Crystal, Symmetry, Case, Theory, Result, observed
Li2UMo2O10, P-1, -, DFT (r2SCAN), energy above hull 0.0 meV/atom; cohesive energy 5.73 eV/atom; density 4.40 g/cm³; formation energy with spin-orbit coupling -2.525 eV/atom, "formation enthalpy = -3456 kJ/mol (powder, 298 K, HF solution calorimetry)"
CrV(PO4)2F2, P-1, at 600 K, r2SCAN+U, lattice thermal conductivity 4.8 W/(m K); isotopically pure lattice thermal conductivity 4.8 W/(m K); lattice thermal conductivity in 100 nm grains 4.1 W/(m K); lattice thermal diffusivity 1.5 mm²/s; isochoric heat capacity 3.10 MJ/(m³ K); heat capacity weighted anharmonic linewidth percent of frequency 3.0, -
EuMgPd, "Pnma, No. 62", -, DFT-PBEsol, resistivity at 300 K 17.0 μΩ cm, -
Mo2TeSeS2, "P3m1, No. 156", at 600 K, r2SCAN+rVV10, cubic forces at classical thermal displacements percent of harmonic 18; four phonon percent of heat carrying phonons scattering 5; tunnelling percent of conductivity 0.00, -